crystal  space group  measured  functional  result
SnMgYb  Pnma, no. 62  -  r2SCAN  total magnetic moment per atom 0.00 μB per atom
Ti3Sb  I4/mcm, no. 140  Ti3Sb (Pm-3n): volume 17.76 Å³/atom (diffraction)  PBE  volume per atom 18.4 A^3/atom
Ag2RuO2(AsO4)  P-1  -  PBEsol  ΔHf -0.73 eV atom⁻¹
Bi3Se4Br  C2/m, no. 12  -  r²SCAN+rVV10  mass density 7.37 g cm⁻³; energy above the lowest-energy combination of other phases 4 meV per atom; cohesive energy Ec 3.00 eV atom⁻¹